Relaxed structures from a DFT study of Mg on Ge's site in GeSi (F-43m)

They can include metastable forms and reference structures, such as a clean host or a free molecule. Learned potentials proposed many of the starting structures, and made any amorphous part.

A periodic cell (Ge26MgSi27, charge -2), relaxed in DD-RSH-CAM:
54
Lattice="-8.3202 0 8.3202 0 8.3202 8.3202 -8.3202 8.3202 0" pbc="T T T"
Si -6.936 6.95 4.127
Si -9.708 9.724 4.149
Si -4.161 4.183 4.157
Ge -5.553 5.572 5.546
Ge -8.323 8.319 5.538
Ge -2.767 2.789 5.551
Si -6.924 4.15 6.922
Si -9.708 6.929 6.932
Si -4.132 6.947 6.931
Si -12.49 9.723 6.93
Si -6.927 9.712 6.929
Si -9.699 12.512 6.939
Ge -8.319 5.528 8.321
Ge -11.101 8.319 8.316
Ge -5.537 8.318 8.324
Ge -13.87 11.087 8.348
Ge -8.32 11.095 8.32
Ge -11.105 13.855 8.35
Mg -8.315 16.543 8.34
Si -9.716 4.149 9.716
Si -12.51 6.948 9.704
Si -6.93 6.929 9.71
Si -15.261 9.733 9.698
Si -9.71 9.711 9.714
Si -4.149 9.725 9.709
Si -12.488 12.468 9.685
Si -6.942 12.517 9.697
Si -9.784 15.222 9.77
Ge -11.09 5.571 11.088
Ge -8.315 8.318 11.104
Ge -13.882 8.376 11.076
Ge -16.608 11.088 11.091
Ge -11.101 11.095 11.107
Ge -5.556 11.11 11.083
Ge -13.86 13.85 11.099
Ge -8.357 13.864 11.095
Ge -11.115 16.627 11.117
Si -9.706 6.947 12.509
Si -12.475 9.681 12.484
Si -6.93 9.725 12.492
Si -15.275 12.472 12.473
Si -9.678 12.47 12.492
Si -12.481 15.271 12.486
Ge -11.072 8.373 13.887
Ge -13.853 11.095 13.857
Ge -8.353 11.081 13.876
Ge -11.097 13.848 13.863
Ge -16.607 13.861 13.861
Ge -13.852 16.626 13.851
Si -15.197 15.227 15.194
Si -9.685 9.715 15.274
Si -12.465 12.468 15.279
Ge -11.083 11.08 16.607
Ge -13.86 13.861 16.603
